BaCoO5Ta (space group C2/c, No. 15) by HSE06 → calculated electronic band gap 2.40 eV
AgAu7CuSn2 (space group Cm, No. 8) by r2SCAN+SOC → calculated electronic band gap 0.00 eV
CoH2O2 (space group P-3m1, No. 164) by rev-vdW-DF2 → calculated electronic band gap 0.00 eV
Cl6Cs2FeLi (110) (space group Fm-3m, No. 225), thickness t = 14.1 Å by MS-PBEl (remark: not the ground state) → calculated electronic band gap 1.20 eV
CuO8W2Y (space group P-1, No. 2) by HSE06 → calculated electronic band gap 2.12 eV
Cu2HfS3 (010) (space group P21/m, No. 11), thickness t = 5.5 Å by r2SCAN → calculated electronic band gap 0.33 eV
BiCa2LaO6 (space group R-3, No. 148) by HISS+SOC → calculated electronic band gap 4.68 eV
MnPd8V2 (space group C2/m, No. 12) by HSE06 → calculated electronic band gap 0.00 eV
K2MgH4 (space group I4/mmm) by LAK → calculated electronic band gap 4.11 eV
LiAgLu2Te4 (space group P2/m) by HSE06 → calculated electronic band gap 1.41 eV
C4HfNb2V (100) (space group I4/mmm, No. 139), thickness t = 6.6 Å by optPBE-vdW → calculated electronic band gap 0.00 eV
A-type Y2O3 (space group P-3m1), (10-11) surface, 5.5 Å film by HSE06 → calculated electronic band gap 2.27 eV [experimental value: bulk Y2O3 (Ia-3): band gap 5.6 eV (approximate)]
PtY5Zn4 (101) (space group P4/mmm, No. 123), thickness t = 6.9 Å by HSE06 → calculated electronic band gap 0.00 eV
Y3Au2Ag3 (space group P-62m) by r2SCAN → calculated electronic band gap 0.00 eV
H4KMgRb (100) (space group I4mm, No. 107), thickness t = 4.1 Å by sX-LDA → calculated electronic band gap 3.20 eV
IrSe4Sn (space group C2/m, No. 12), two-dimensional (2D) nanosheet, 1 monolayer by rVV10 → calculated electronic band gap 0.00 eV
GeSSe3Sn (space group P1, No. 1) by r2SCAN+rVV10 → calculated electronic band gap 0.44 eV
AuMg4PtRh2 (10-10) (space group R-3m, No. 166), thickness t = 6.4 Å by HSE06 → calculated electronic band gap 0.00 eV
Pd2TiZr (110) (space group P4/mmm, No. 123), thickness t = 10.8 Å by r2SCAN-L → calculated electronic band gap 0.00 eV
CdCsInP2 (100) (space group C2/m, No. 12), thickness t = 13.7 Å by r2SCAN+SOC → calculated electronic band gap 1.06 eV
Cs2HPbSb (space group P21/m, No. 11) by r2SCAN+rVV10 → calculated electronic band gap 0.54 eV
AgInO8SSe (space group Cm, No. 8) by r2SCAN → calculated electronic band gap 1.89 eV
YGe (space group Pnma), (100) surface, 7.9 Å film by optB86b-vdW → calculated electronic band gap 0.00 eV [experimental value: bulk YGe (Cmcm): band gap 0 eV (metallic, no gap)]
AgCa4Pd (101) (space group P4/mcc, No. 124), thickness t = 9.5 Å by HISS → calculated electronic band gap 0.00 eV
ZnCdSn2O6 (space group R32) by DD-r2SCANH → calculated electronic band gap 3.40 eV
BNbV (100) (space group I4/mmm, No. 139), thickness t = 9.9 Å by r2SCAN → calculated electronic band gap 0.00 eV
NbPtS2Se2 (space group Pm, No. 6), two-dimensional (2D) nanosheet, N = 5 layers by HSEsol → calculated electronic band gap 0.00 eV
Cr4V5 (110) (space group I4/mmm, No. 139), thickness t = 6.1 Å by r2SCAN → calculated electronic band gap 0.00 eV
SnZr2, film, in (100) orientation,, ~8 Å thick, outermost Sn replaced by Ge by HSE06 → calculated electronic band gap 0.00 eV
AtBaH (100) (space group P4/nmm, No. 129), thickness t = 11.8 Å by PBEsol → calculated electronic band gap 2.70 eV
elemental manganese (Mn) (space group Cmcm, No. 63) by r2SCAN → calculated electronic band gap 0.00 eV [experimental value: Mn (P4132): band gap 0 eV (a metal, no gap)]
orthorhombic perovskite calcium zirconium trioxide by LDA → calculated electronic band gap 3.93 eV